Calculated properties

c-boron phosphide by AM05 => volume 11.5 Å³/atom; vs experiment: volume 11.77 Å³/atom (diffraction)
wurtzite zinc sulfide by HSEsol => lattice constant a 3.791 Å, lattice constant c 6.209 Å; vs experiment: a = 3.82, c = 6.26 Å (hexagonal)
marcasite-type iron diselenide by r²SCAN+D4 => isotropic shear modulus 105 GPa, isotropic Young's modulus 246 GPa, isotropic Poisson's ratio 0.178, elastic constant C11 253 GPa, elastic constant C12 42.7 GPa, elastic constant C13 83.6 GPa
celestite (strontium sulfate), structure relaxed with r2SCAN+rVV10 by DFT-r2SCAN => electronic permittivity 2.71
thallium selenoiodide (Tl₆SeI₄) (P4/mnc, tetragonal) by BLYP (remark: it relaxed far from the starting structure) => volume 50.7 Å³/atom; vs experiment: volume 37.04 Å³/atom (diffraction)
cubic sodium sulfide by DFT (LDA) => energy of formation -1.12 eV/atom; vs experiment: formation enthalpy -365 kJ/mol (298 K, thermochemical tables)
Nb3Br8 (R-3m) by HSEsol => energy of formation -1.14 eV/atom
orthorhombic zinc silicon nitride by revTPSS => volume 10.4 Å³/atom
rock-salt TiN (Fm-3m) by MS2 (remark: the same as its TO mode, since it is a metal in this method) => LO phonon at Γ 546 cm⁻¹
inverse spinel cobalt gallate (Imma, orthorhombic) by vdW-DF-cx (remark: in its own antiferromagnetic order) => net moment 0.00 μB/atom
zincblende aluminum phosphide, at the r²SCAN equilibrium geometry by HISS => computed band gap 2.63 eV; vs experiment: band gap 2.5 eV (4 K, excitonic edge of the indirect gap)
half-Heusler zirconium nickel tin by optB86b-vdW => lattice constant a 6.105 Å; vs experiment: a = 6.113 Å (high-resolution synchrotron powder diffraction)
cadmium telluride (CdTe) by MS2 => elastic constant C33 51.5 GPa, elastic constant C44 19.6 GPa, elastic constant C66 19.6 GPa; vs experiment: C44 20.18 GPa (zinc blende, 298 K)
gadolinium nitride (GdN) (Fm-3m, cubic) by revPBE => spin moment of Gd 6.87 μB; vs experiment: GdN (Fm-3m): ordered moment 7 μB (film, 79.4 nm, for Gd, SQUID saturation magnetisation)
copper(II) metaarsenite (CuAs₂O₄) (P4₂/mbc, tetragonal) by vdW-DF2 => elastic constant C33 122 GPa, elastic constant C44 7.8 GPa, elastic constant C66 18.0 GPa
double perovskite Cs2NaFeCl6 (Fm-3m) by HSE06+D3 => volume 26.9 Å³/atom; vs experiment: volume 27.64 Å³/atom (300 K, diffraction)
vulcanite copper monotelluride (Pmmn, orthorhombic) by HSEsol => Debye temperature 191 K
Pb4Ga4GeS12 (P-421c), on the r2SCAN structure by r²SCAN0 => computed band gap 4.02 eV; vs experiment: band gap 2.35 eV (optical spectrum)
zincblende gallium nitride by vdW-DF3-opt2 => lattice constant a 4.526 Å; vs experiment: a = 4.5 Å (cubic)
C15 ZrZn₂ by MS2 => lattice constant a 7.294 Å; vs experiment: a = 7.393 Å
ferroelectric LiNbO3 (R3c) by BLYP => static permittivity 38.4; vs experiment: static permittivity 28 (single crystal, along polar axis)
antimony sulfobromide (SbSBr) (Pnma, orthorhombic), structure relaxed with r2SCAN+rVV10 by an optimally tuned hybrid with spin-orbit coupling => computed band gap 2.44 eV; vs experiment: optical gap 2.2 eV (approximate, light absorption)
Gd₄GaSbS₉ (Aea2, orthorhombic) by rVV10 => energy of formation -1.64 eV/atom
CaTa2O6 (Pnma) by DFT-PBE => energy of formation -3.01 eV/atom
tausonite (strontium titanate) by DFT-PBE (remark: of the electrons alone, at long wavelengths) => refractive index 2.51, birefringence 0.000; vs experiment: refractive index 2.417 (at 580 nm); SrTiO3 (phase not stated): size of the birefringence 0.0024 (single crystal, fully 18O-substituted, approximate low-temperature maximum, under 1.40 kV/cm along [110], rotating analyzer)
Heusler Co₂MnGe by DFT (LDA) => spin moment of Co 1.04 μB, spin moment of Mn 2.83 μB; vs experiment: ordered moment 0.93 μB (for Co, XMCD), ordered moment 3.25 μB (for Mn, XMCD)
tetragonal germanium dioxide by r²SCANh => lattice constant a 4.393 Å, lattice constant c 2.859 Å; vs experiment: a = 4.4, c = 2.87 Å (C4 (rutile) type)
Ba₃InS₄Cl (I4/mcm, tetragonal) by PBE+D3 => lattice constant a 8.303 Å, lattice constant c 14.403 Å; vs experiment: a = 8.361, c = 14.381 Å (296 K, diffraction)
tetragonal cerium dicarbide by HSE06+D3 => energy of formation -0.25 eV/atom; vs experiment: formation enthalpy -97.1 kJ/mol, or -0.335 eV/atom (tetragonal, 298 K)
cubic Laves phase ScCo₂ by BLYP => net moment 0.57 μB/atom
beta-ferrous sulfate by r²SCANh (remark: in its own antiferromagnetic order) => net moment 0.00 μB/atom
cubic vanadium monoxide, at the r2SCAN+U geometry by HLE17 => computed least direct gap 2.14 eV